First-principles data

Formula  Space group  Case  Functional  Remark  Result  measured
potassium sodium zinc fluoride K2NaZnF6  -  (110)-cut slab, roughly 9 angstroms thick  DFT (PBEsol)  -  unit-cell parameter a 5.863 angstrom; lattice parameter b 8.292 angstrom; average nearest-neighbor distance 2.127 angstrom; separation of the outermost nuclei along the surface normal 8.227 angstrom  -
magnesium orthovanadate  Cmce  Sb_Mg center (site 2 of 2), 1/6 substitution  r2SCAN meta-GGA  -  unit-cell parameter a 6.181 angstrom; lattice parameter b 11.68 angstrom; unit-cell parameter c 8.336 angstrom; ⟨d_NN⟩ (dopant site, 6-fold coordination) 2.243 angstrom; per-atom volume change ΔV/V_0 5.196 %  -
intermetallic HfCuAl2  P4/mmm  Zr_Hf center, 1/8 substitution  r2SCAN meta-GGA  -  unit-cell parameter a 4.010 angstrom; unit-cell parameter c 3.951 angstrom; ⟨d_NN⟩ (dopant site, 12-fold coordination) 2.833 angstrom; per-atom volume change ΔV/V_0 0.302 %  -
Zr3Hf2S7Se3  -  Hf-site vanadium (next to 2 S and 4 Se) in a sheet, 1/4 substitution  HSE06 hybrid DFT  -  unit-cell parameter a 3.670 angstrom; lattice parameter b 31.85 angstrom; separation of the outermost nuclei along the surface normal 3.241 angstrom; ⟨d_NN⟩ (dopant site, 6-fold coordination) 2.515 angstrom; change in the in-plane area per atom -1.462 %  -
tantalum chromium boride Ta2CrB6  P6/mmm  Al_B center (site 1 of 2), 1/24 substitution  r2SCAN meta-GGA  -  unit-cell parameter a 3.110 angstrom; unit-cell parameter c 9.701 angstrom; ⟨d_NN⟩ (dopant site, 3-fold coordination) 1.946 angstrom; per-atom volume change ΔV/V_0 3.161 %  -
CrVO4-type aluminium orthophosphate  -  Sn_P center, 1/8 substitution  r2SCAN meta-GGA  -  unit-cell parameter a 5.182 angstrom; lattice parameter b 7.668 angstrom; unit-cell parameter c 5.984 angstrom; ⟨d_NN⟩ (dopant site, 4-fold coordination) 1.902 angstrom; per-atom volume change ΔV/V_0 2.569 %  -
SrCa2ZnN  Pmmm  Na substituting for Sr, 1 in 6  r2SCAN meta-GGA  -  unit-cell parameter a 4.842 angstrom; lattice parameter b 4.852 angstrom; unit-cell parameter c 5.240 angstrom; ⟨d_NN⟩ (dopant site, 2-fold coordination) 2.703 angstrom; per-atom volume change ΔV/V_0 -1.251 %  -
SnZnAg2S3Te  P1  P_S center (site 2 of 2), 1/15 substitution  r2SCAN meta-GGA  -  unit-cell parameter a 5.650 angstrom; lattice parameter b 5.653 angstrom; unit-cell parameter c 7.340 angstrom; ⟨d_NN⟩ (dopant site, 4-fold coordination) 2.405 angstrom; per-atom volume change ΔV/V_0 -0.204 %  -
intermetallic Cu4Sn3Bi  Pmm2  -  r2SCAN meta-GGA  -  unit-cell parameter a 4.208 angstrom; lattice parameter b 5.042 angstrom; unit-cell parameter c 7.295 angstrom  -
intermetallic WPd12  Im-3  Au_Pd center, 1/24 substitution  r2SCAN meta-GGA  -  unit-cell parameter a 7.401 angstrom; ⟨d_NN⟩ (dopant site, 11-fold coordination) 2.786 angstrom; per-atom volume change ΔV/V_0 0.671 %  -
ytterbium cadmium germanide YbCdGe  P31m  Zn_Cd center, 1/9 substitution  r2SCAN meta-GGA  -  unit-cell parameter a 7.235 angstrom; unit-cell parameter c 4.369 angstrom; ⟨d_NN⟩ (dopant site, 12-fold coordination) 3.101 angstrom; per-atom volume change ΔV/V_0 -1.298 %  -
cadmium tin zinc oxide CdSn6ZnO8  Pm  -  r2SCAN+D3(BJ)  -  unit-cell parameter a 4.684 angstrom; lattice parameter b 3.340 angstrom; unit-cell parameter c 16.20 angstrom  -
CuSr2P2O8  C2/m  -  HSE06 hybrid DFT  not the ground state  unit-cell parameter a 11.55 angstrom; lattice parameter b 5.088 angstrom; unit-cell parameter c 6.621 angstrom; ρ_calc 3.817 g/cm^3; average nearest-neighbor distance 1.710 angstrom; lattice angle β of the conventional cell 106.5 deg  a = 11.51, b = 5.07, c = 6.57 Å (on the paper's own axes)
V3Cr3Mn2  Pmmm  Sn substituting for Cr (next to 2 Cr and 6 V), 1 in 12  r2SCAN meta-GGA  -  unit-cell parameter a 4.064 angstrom; lattice parameter b 4.088 angstrom; unit-cell parameter c 5.764 angstrom; ⟨d_NN⟩ (dopant site, 8-fold coordination) 2.608 angstrom; per-atom volume change ΔV/V_0 2.520 %  -
double perovskite ScCa2SbO6  -  Sn_Sb center, 1/4 substitution  r2SCAN meta-GGA  -  unit-cell parameter a 5.502 angstrom; lattice parameter b 5.662 angstrom; unit-cell parameter c 9.624 angstrom; ⟨d_NN⟩ (dopant site, 6-fold coordination) 2.050 angstrom; per-atom volume change ΔV/V_0 0.802 %  -
Ca2Ni4PAs3  C222  Sn substituting for As (4-fold site), 1 in 9  r2SCAN meta-GGA  -  unit-cell parameter a 5.760 angstrom; lattice parameter b 5.795 angstrom; unit-cell parameter c 9.574 angstrom; ⟨d_NN⟩ (dopant site, 4-fold coordination) 2.439 angstrom; per-atom volume change ΔV/V_0 1.534 %  -
CuAl2-type NiTa2  -  Ru_Ni center, 1/8 substitution  r2SCAN meta-GGA  -  unit-cell parameter a 6.192 angstrom; unit-cell parameter c 4.898 angstrom; ⟨d_NN⟩ (dopant site, 10-fold coordination) 2.632 angstrom; per-atom volume change ΔV/V_0 1.244 %  -
scandium hafnium nitride Sc4HfN5  Immm  -  r2SCAN meta-GGA  -  unit-cell parameter a 3.183 angstrom; lattice parameter b 4.492 angstrom; unit-cell parameter c 15.93 angstrom  -
titanium gallium nitride Ti3Ga2N  P4132  -  r2SCAN meta-GGA  -  unit-cell parameter a 6.835 angstrom  -
CaIn2Bi2  P63/mmc  -  DFT (PBEsol)  -  unit-cell parameter a 4.585 angstrom; unit-cell parameter c 18.43 angstrom  -
Au4Ga3  Fmm2  -  r2SCAN meta-GGA  -  unit-cell parameter a 4.213 angstrom; lattice parameter b 4.220 angstrom; unit-cell parameter c 27.46 angstrom; ρ_calc 13.57 g/cm^3; average nearest-neighbor distance 2.821 angstrom; Au–neighbour distance averaged over the 12 closest atoms 2.914 angstrom  -
intermetallic Sr5Bi3  P63/mcm  -  r2SCAN meta-GGA  -  unit-cell parameter a 9.731 angstrom; unit-cell parameter c 7.571 angstrom  a = 9.63, c = 7.67 Å (Mn5Si3 type)
Cd3MgSeTe3  P3m1  -  r2SCAN meta-GGA  -  unit-cell parameter a 4.547 angstrom; unit-cell parameter c 14.85 angstrom  -
scandium aluminum oxide Sc3AlO6  C2/m  -  r2SCAN meta-GGA  -  unit-cell parameter a 9.153 angstrom; lattice parameter b 5.344 angstrom; unit-cell parameter c 5.109 angstrom  -
Ga3In3PAs5  Pm  -  r2SCAN meta-GGA  -  unit-cell parameter a 5.856 angstrom; lattice parameter b 4.134 angstrom; unit-cell parameter c 12.42 angstrom  -
intermetallic ZrZnInAl  Pmmm  Pb_In center, 1/8 substitution  r2SCAN meta-GGA  -  unit-cell parameter a 4.140 angstrom; lattice parameter b 4.176 angstrom; unit-cell parameter c 4.272 angstrom; ⟨d_NN⟩ (dopant site, 12-fold coordination) 3.012 angstrom; per-atom volume change ΔV/V_0 0.711 %  -
intermetallic CuAl7  Cm  In_Al center (next to 8 Al and 4 Cu), 1/42 substitution  r2SCAN meta-GGA  -  unit-cell parameter a 5.573 angstrom; lattice parameter b 18.34 angstrom; unit-cell parameter c 2.813 angstrom; ⟨d_NN⟩ (dopant site, 12-fold coordination) 2.862 angstrom; per-atom volume change ΔV/V_0 1.154 %  -
ordered MgS0.25Te0.75  Pmm2  As_S center, 1/4 substitution  r2SCAN meta-GGA  -  unit-cell parameter a 4.470 angstrom; lattice parameter b 9.011 angstrom; unit-cell parameter c 6.144 angstrom; ⟨d_NN⟩ (dopant site, 4-fold coordination) 2.655 angstrom; per-atom volume change ΔV/V_0 1.081 %  -
intermetallic PtAgBi6  R-3  -  r2SCAN meta-GGA  -  unit-cell parameter a 6.971 angstrom; unit-cell parameter c 16.61 angstrom  -
magnesium cobalt chromium sulfide MgCoCrS4  Imma  Bi_S center (next to 2 Co, 1 Cr and 1 Mg), 1/16 substitution  r2SCAN meta-GGA  -  unit-cell parameter a 7.094 angstrom; lattice parameter b 7.130 angstrom; unit-cell parameter c 10.07 angstrom; ⟨d_NN⟩ (dopant site, 4-fold coordination) 2.723 angstrom; per-atom volume change ΔV/V_0 2.576 %  -
hafnium platinum selenide Hf6PtSe2  P31m  P_Se center, 1/12 substitution  r2SCAN meta-GGA  -  unit-cell parameter a 7.452 angstrom; unit-cell parameter c 3.631 angstrom; ⟨d_NN⟩ (dopant site, 9-fold coordination) 2.793 angstrom; per-atom volume change ΔV/V_0 -0.321 %  -
HfNbTi3C5  I4mm  -  r2SCAN meta-GGA  -  unit-cell parameter a 3.142 angstrom; unit-cell parameter c 22.07 angstrom; ρ_calc 7.245 g/cm^3; average nearest-neighbor distance 2.155 angstrom; shortest nearest-neighbor distance 2.112 angstrom  -